compound  space group  system  theory  remark  result  experiment
cubic K3Sb  -  under 1 GPa  PBE+D3  doubtful  hole effective mass m_h* harmonically averaged over directions 0.523 m₀  -
O6 P1 Pb1 Sb1  #149  -  MACE-MPA-0 (machine-learned potential)  -  volume per atom 13.4 Å^3/atom  -
Cd1 Sn1 Te4 Tl2  #121  -1.5% uniaxial deformation along [110]  DFT-PBE  -  hole effective mass m_h* harmonically averaged over directions 0.425 m₀; ΔE vs. the undeformed cell 0.689 meV per atom; uniaxial tensile stress (negative in compression) -0.409 GPa  -
Ag1 Co2 Ti1  #123  -  MACE-MPA-0 (machine-learned potential)  -  second-order elastic constant C44 121.2 GPa; Poisson's ratio from the Hill-averaged bulk and shear moduli 0.308; v_L (polycrystal) 5.643 km s⁻¹; polycrystalline shear wave velocity 2.969 km s⁻¹; elastic Debye temperature θ_D 417.3 K  -
Al2 N1 P1  #160  -1.2% biaxial strain parallel to (0001)  DFT-PBEsol  -  unit-cell parameter a 3.404 Å; cell length c 17.55 Å; mass density 2.799 g/cc; mean nearest-neighbour distance 2.020 Å; minimum first-shell distance around P 2.244 Å; largest P–ligand distance in the first coordination shell 2.345 Å  -
ordered PbSe0.5Te0.5  #31  -  DFT-HSE06  -  calculated band gap 0.89 eV  PbSe0.5Te0.5 (alloy, Fm-3m): band gap = 0.3 eV (300 K, optical gap)
Ge1 Ni3 Pd1 Si3  #6  -  DFT-PBEsol  -  DOS within ~0.2 eV of E_F 0.276 states/eV per atom  -
Br1 Cs3 I2  #123  -  PET-OMAD-S (machine-learned potential)  without LO-TO splitting  ω_max(Γ) 86 cm-1  -
ordered Si0.5Ge0.5  #156  -  vdW-DF-cx  -  volume per atom 22.1 Å^3/atom  -
Al3 Co1 Ni1 Ru1  #99  -  MACE-MPA-0 (machine-learned potential)  -  frequency of the lowest Γ-point optical mode (negative values denote imaginary frequencies) 123.4 cm-1  -
Al1 N3 Sc1 Y1  #156  -  PET-OMAD-S (machine-learned potential)  -  second-order elastic constant C44 116.4 GPa; Poisson's ratio from the Hill-averaged bulk and shear moduli 0.250; v_L (polycrystal) 8.396 km s⁻¹; polycrystalline shear wave velocity 4.848 km s⁻¹; elastic Debye temperature θ_D 716.1 K  -
inverse perovskite Ti3InN  -  +2.25% uniaxial deformation along [110]  DFT-PBEsol  -  mass density 6.295 g/cc; mean nearest-neighbour distance 2.242 Å; minimum first-shell distance around N 2.045 Å; largest N–ligand distance in the first coordination shell 2.096 Å; strain averaged over the two transverse directions -0.854 %  unstrained Ti3InN (cubic, Pm-3m): density = 6.15 g/cm³ (X-ray density)